{"compound": "zinc-blende CdS", "space_group": "F-43m", "experimental value": "band gap 2.5 eV (β, zincblende)", "method": "HSE06@PBE", "computed direct band gap [eV]": 1.976}
{"compound": "zinc metastannate", "space_group": "R32", "system": "at 15 GPa", "experimental value": "ZnSnO3 (R-3) at ambient pressure: band gap 3.7 eV (powder, optical absorption)", "method": "PBEsol", "computed direct band gap [eV]": 1.513}
{"compound": "ordered Ge₀.₅Si₀.₅C", "space_group": "R3m", "system": "+0.5% biaxial strain in the (11-20) plane", "method": "optB88-vdW", "computed direct band gap [eV]": 2.894}
{"compound": "bismuth telluroiodide", "system": "nanosheet, +2% biaxial strain in its plane", "method": "HSE03", "computed direct band gap [eV]": 2.234}
{"compound": "ordered Ga₀.₅Al₀.₅N", "space_group": "Pmn2₁", "method": "B3LYP+D3(BJ)-ATM", "computed direct band gap [eV]": 4.344}
{"compound": "tantalum pentoxide", "space_group": "Pbam", "experimental value": "Ta2O5 (Amm2): band gap 4.0 eV (powder, diffuse reflectance)", "method": "r2SCANh", "computed direct band gap [eV]": 4.177}
{"compound": "ordered In₀.₅Al₀.₅As₀.₅Sb₀.₅", "space_group": "P3m1", "system": "on the lattice of InAlPSb", "method": "PBE+D3(BJ)", "computed direct band gap [eV]": 0.197}
{"compound": "GaLi₃K₂O₄", "space_group": "P2₁/c", "system": "-0.8% biaxial strain in the (001) plane", "method": "HSE06@PBE", "computed direct band gap [eV]": 5.162}
{"compound": "TiSi₂O₆", "space_group": "C2", "method": "PBE+U", "computed direct band gap [eV]": 4.439}
{"compound": "InScO₃", "space_group": "R32", "system": "-1% biaxial strain in the (0001) plane", "method": "PBE", "computed direct band gap [eV]": 3.081}
{"compound": "PdCs₂I₂F₄", "space_group": "C2/m", "method": "HSE06@PBE", "remark": "doubtful: the cell may not be fully relaxed", "computed direct band gap [eV]": 1.311}
{"compound": "GeC₇", "space_group": "P-43m", "method": "GW (G0W0 from PBE)", "computed direct band gap [eV]": 3.545}
{"compound": "AlCl3", "space_group": "P321", "method": "PBE", "computed direct band gap [eV]": 2.643}
{"compound": "ZnSnF6", "space_group": "Pm", "system": "-3% biaxial strain in the (100) plane", "method": "PBE0@PBE", "computed direct band gap [eV]": 4.909}
{"compound": "scandium tantalate", "space_group": "P-4m2", "method": "AM05", "computed direct band gap [eV]": 2.812}
{"compound": "MgSiAs2O8", "space_group": "Amm2", "method": "HSE06@PBE", "computed direct band gap [eV]": 4.292}
{"compound": "Ga₂CS", "space_group": "P3m1", "method": "GW (G0W0 from LDA)", "computed direct band gap [eV]": 1.698}
{"compound": "zinc metavanadate", "space_group": "C2", "system": "+2.25% biaxial strain in the (001) plane", "experimental value": "unstrained ZnV2O6 (C2/m): smallest direct gap 2.6 eV (powder, diffuse reflectance)", "method": "PBE0", "computed direct band gap [eV]": 4.922}
{"compound": "ordered Hf₀.₅Zr₀.₅GeO₄", "space_group": "I-4m2", "method": "HSE06@PBE", "computed direct band gap [eV]": 5.983}
{"compound": "Ca3NCl3", "space_group": "Pm-3m", "system": "at 2 GPa", "method": "LDA (VWN)", "computed direct band gap [eV]": 1.253}
{"compound": "B2 cesium iodide", "system": "at 2 GPa", "experimental value": "CsI (B2 (CsCl-type), Pm-3m) at ambient pressure: band gap 6.3 eV", "method": "r²SCAN", "computed direct band gap [eV]": 4.524}
{"compound": "Ga₃Te₂Se", "system": "nanosheet, +4.5% biaxial strain in its plane", "method": "PBE0@PBE", "computed direct band gap [eV]": 2.242}
{"compound": "ordered SnS₀.₆Se₁.₄", "space_group": "P3m1", "system": "-1.5% biaxial strain in the (0001) plane", "method": "HSE06@PBE", "computed direct band gap [eV]": 1.614}
{"compound": "alpha-Bi₂SeO₅", "system": "-0.8% biaxial strain in the (001) plane", "method": "r2SCAN+rVV10", "computed direct band gap [eV]": 3.191}
{"compound": "rhombohedral lanthanum aluminate", "experimental value": "band gap 5.6 eV (single crystal, optical measurement)", "method": "PBE", "computed direct band gap [eV]": 4.069}
{"compound": "ordered Mg₀.₅Cd₀.₂₅Zn₀.₂₅O", "space_group": "P3m1", "method": "PBE", "computed direct band gap [eV]": 0.804}
{"compound": "ordered Ga₀.₅Al₀.₅As", "space_group": "P3m1", "system": "-1% biaxial strain in the (0001) plane", "method": "mBJ", "computed direct band gap [eV]": 1.682}
{"compound": "VInC₂", "space_group": "R3m", "system": "+4.5% biaxial strain in the (11-20) plane", "method": "B3LYP", "computed direct band gap [eV]": 2.048}
{"compound": "ordered W₀.₇₅Mo₀.₂₅S₂", "space_group": "Imm2", "system": "-3% biaxial strain in the (010) plane", "experimental value": "W0.75Mo0.25S2 (alloy, P63/mmc): optical gap 1.9 eV (1 layer, reflectance contrast at room temperature)", "method": "HSE06", "computed direct band gap [eV]": 1.926}
{"compound": "calcite-type gallium borate", "method": "mBJ", "computed direct band gap [eV]": 6.411}
{"compound": "Bi₂Se₂Te", "system": "nanosheet, +1.6% biaxial strain in its plane", "method": "HSE06@PBE", "computed direct band gap [eV]": 1.934}
{"compound": "4H-silicon carbide", "space_group": "P6₃mc", "system": "-2.4% biaxial strain in the (0001) plane", "experimental value": "unstrained SiC (3C, F-43m): smallest direct gap 6.0 eV (298 K)", "method": "GW (G0W0 from PBE)", "computed direct band gap [eV]": 4.188}